Calculated properties

With PBE+D4, we obtain for the (100) LiAg₃ surface (I4/mmm) (7.9 Å thick layer) an electron work function of 3.83 eV. With GGA-PBE, we obtain for the (11-20) Ir₂Pd₂GeSi surface (P3m1) (8.2 Å thick layer) an electron work function of 4.82 eV. Calculations on the (010) marcasite iron ditelluride surface (Pnnm) (12.3 Å thick layer) with GGA-PBEsol (remark: doubtful) yield an electron work function of 4.76 eV. With r²SCAN, we obtain for the (10-10) surface of HfRe2 (P63/mmc) (4.5 Å film) an electron work function of 4.13 eV. Calculations on the (10-10) surface of hcp Al (P63/mmc) (14.8 Å film) with GGA-PBEsol yield an electron work function of 4.28 eV. When Al (Fm-3m) is measured, the work function is 4.1 eV (metal in Al-SiO2-Si contact). Calculations on the (111) L12 La₃In surface (Pm-3m) (5.9 Å thick layer) with r²SCAN yield an electron work function of 3.11 eV. Calculations on a (001) slab of PdSb₂ (palladium diantimonide) (C2/c) (6.0 Å thick layer) with GGA-PBEsol yield an electron work function of 4.71 eV. Calculations on a (110) surface slab of VPtSi (thickness ≈ 8 Å, indices referred to the ordered cell, Pb substituted for the outermost Si) with GGA-PBEsol yield an electron work function of 4.46 eV. Calculations on the point defect In_Ge in a sheet of SnGeSe₄ (In doping level: 16.7%) with GGA-PBE yield an electron work function of 5.91 eV. With r²SCAN, we obtain for the (11-20) NiCuSb₂ surface (P-3m1) (8.1 Å thick layer) an electron work function of 4.60 eV. Calculations on the (001) surface of Pd (Fm-3m) (5.9 Å film) with r2SCAN+SOC yield an electron work function of 5.09 eV. In the lab, Pd (fcc, Fm-3m) shows a work function of 5.12 eV. With GGA-PBEsol, we obtain for the (0001) delta-Al₃Ni₂ surface (14.6 Å thick layer) an electron work function of 4.35 eV. With LDA, we obtain for the (110) surface of Li2AgPd (Fm-3m) (8.4 Å film) an electron work function of 3.88 eV. With GGA-PBE, we obtain for the (110) CsCl-type ruthenium aluminide surface (8.4 Å thick layer) an electron work function of 4.81 eV. Calculations on the (010) Sn₂GeSi surface (Cm) (11.0 Å thick layer) with rSCAN yield an electron work function of 4.21 eV. With WC, we obtain for a (101) slab of Hf₂Si (dihafnium silicide) (I4/mcm) (14.0 Å thick layer) an electron work function of 3.19 eV. With GGA-PBEsol, we obtain for the (110) Ti₂ZnSn surface (Pmmm) (7.1 Å thick layer) an electron work function of 4.23 eV. With GGA-PBE, we obtain for the (001) orthorhombic copper(II) sulfide surface (Cmcm) (21.9 Å thick layer) an electron work function of 3.76 eV. Calculations on the (11-20) surface of hcp Fe (P63/mmc) (6.1 Å film) with GGA-PBEsol (remark: doubtful) yield an electron work function of 4.54 eV. Experimentally, Fe (Im-3m) has a work function of 4.63 eV (approximate, photoelectric threshold). Calculations on the (101) surface of Ni2TlS2 (I4/mmm) (10.7 Å film) with LDA yield an electron work function of 4.97 eV. With MS2, we obtain for the (001) face-centered cubic zirconium surface (4.5 Å thick layer) an electron work function of 4.02 eV. In the lab, Zr (P63/mmc) shows a work function of 4.13 eV (thermionic emission). With optB88-vdW, we obtain for a two-dimensional crystal of 6R-tantalum disulfide (R3m) (thickness of 4 layers) (remark: doubtful) an electron work function of 6.18 eV. When TaS2 (P63/mmc) is measured, the work function is 5.6 eV. Calculations on the (111) CaF2-type platinum dialuminide surface (6.8 Å thick layer) with GGA-PBEsol yield an electron work function of 4.15 eV. Calculations on the (11-20) surface of Hf3ZrCN3 (R3m) (6.5 Å film) with GGA-PBE yield an electron work function of 3.32 eV. With GGA-PBEsol, we obtain for the (010) FeNiB₂ surface (Pmc2₁) (11.7 Å thick layer) an electron work function of 5.17 eV. Calculations on the (100) TiMo surface (Cmmm) (6.3 Å thick layer) with r²SCAN yield an electron work function of 3.61 eV. Calculations on a (100) slab of ZrSe₂ (zirconium diselenide) (P2₁/c) (6.4 Å thick layer) with LDA yield an electron work function of 5.35 eV. Experiment gives ZrSe2 (P-3m1) a work function of 5.22 eV (single crystal, (001) face, photoemission). With PBE+D3, we obtain for the (111) Al₃Ag surface (Pm-3m) (11.6 Å thick layer) an electron work function of 3.99 eV. Calculations on a (100) surface slab of CaPd₂As₂ (thickness ≈ 9 Å, indices referred to the ordered cell, P substituted for the outermost As) with GGA-PBE yield an electron work function of 3.97 eV. With GGA-PBE, we obtain for the (100) CoNiSi₄ surface (C2/m) (12.4 Å thick layer) an electron work function of 4.90 eV. Calculations on the (11-20) surface of AuCoAs2 (P-3m1) (3.8 Å film) with r²SCAN yield an electron work function of 4.70 eV. Calculations on the (110) Ti₂GaAl surface (P4/mmm) (8.0 Å thick layer) with GGA-PBE yield an electron work function of 4.04 eV.